orthorhombic SrMg4Zn (Pmma) was studied in DFT (r2SCAN), where its DOS near EF (about ±0.4 eV) equals 0.464 states/eV per atom.

Tl2PtCl6 (Fm-3m) was studied in r²SCAN+SOC, where its average volume per atom equals 26.4 Å3/atom. When Tl2PtCl6 (Fm-3m) is measured, the volume is 25.79 Å³/atom (diffraction).